Calculated properties

When Mo₄TaTi in P2/m, No. 10 (ε_biax = +0.75% in the (001) plane) is calculated with r2SCAN meta-GGA, the cell length a is 2.828 Å, the cell length b is 4.487 Å, the length of lattice vector c is 7.652 Å, the theoretical density is 10.48 g/cm3, the average nearest-neighbor distance ⟨dNN⟩ is 2.702 Å and the shortest Ti–neighbor distance in the first coordination shell is 2.717 Å.
In the lab, unstrained AlN (P63mc) shows a volume of 10.43 Å³/atom (diffraction). When wurtzite AlN in P63mc (+0.8% biaxial strain in the (10-10) plane) is calculated with DFT-LDA, the V/N is 10.3 Å³ per atom.
We ran DFT (PBEsol) on NiCoGeSi in P2₁/m, No. 11 (ε_biax = +1% in the (010) plane) and found that its cell length a is 5.294 Å, its cell length b is 3.153 Å, its length of lattice vector c is 5.893 Å, its theoretical density is 7.373 g/cm3, its average nearest-neighbor distance ⟨dNN⟩ is 2.283 Å and its shortest Ni–neighbor distance in the first coordination shell is 2.289 Å.
When MnNi2Sb (Fm-3m) is measured, the volume is 13.50 Å³/atom (diffraction). When MnNi2Sb in P4/mmm (P4/mmm order with 67% unlike pairs) is calculated with DFT-LDA, the V/N is 12.6 Å³ per atom.
We ran PET-OMAD-S (machine-learned potential) on NbTiN₂ in C2/m, No. 12 and found that its lowest optical phonon frequency at Γ (imaginary shown as negative) is -87.51 cm^-1.
We ran PBE0@PBE on a sheet of BiSbSe₃ and found that its conduction band minimum below the vacuum level is 4.48 eV.
When ordered W₀.₅Mo₀.₅SSe in Pm, No. 6 (ε_biax = -0.5% in the (001) plane) is calculated with PET-OMat-S+D3(BJ) (machine-learned potential), the V/N is 18.6 Å³ per atom.
In the lab, unstrained CuNaSe (P4/nmm) shows a volume of 19.11 Å³/atom (diffraction). When CuNaSe in P4/nmm, No. 129 (uniaxially strained by +2.4% along [110]) is calculated with r2SCAN meta-GGA, the V/N is 18.9 Å³ per atom.